In2GeSiO7 (space group Cm), -1.5% biaxial strain in the (100) plane by MACE-MPA-0 (machine-learned potential) -> volume 12.7 Å³ per atom
hexagonal VBaSe<sub>3</sub> (space group P6<sub>3</sub>/mmc), +1.5% biaxial strain in the (0001) plane by GGA-PBE -> volume 26.1 Å³ per atom [experiment: unstrained VBaSe3 (P63/mmc): volume 24.87 Å³/atom (diffraction)]
Ni3Fe (space group C2/m), -0.5% biaxial strain in the (001) plane by EAM (force field) -> volume 11.0 Å³ per atom [experiment: unstrained Ni3Fe (Pm-3m): volume 11.14 Å³/atom (diffraction)]
InAlPSb (space group P3m1) by LAK -> volume 28.6 Å³ per atom
vanadium(III) nitride (VN) (space group P6<sub>3</sub>/mmc) by GFN1-xTB (tight binding) -> volume 8.1 Å³ per atom [experiment: VN (Fm-3m): volume 8.82 Å³/atom (293 K, diffraction)]
AgNS<sub>2</sub> (space group Imm2) by optB88-vdW -> volume 18.5 Å³ per atom
ScGa2AlO6 (space group R3) by GGA-PBE -> volume 10.2 Å³ per atom
AuAgO (space group P4/mmm), at 2.5 GPa by r²SCAN -> volume 15.7 Å³ per atom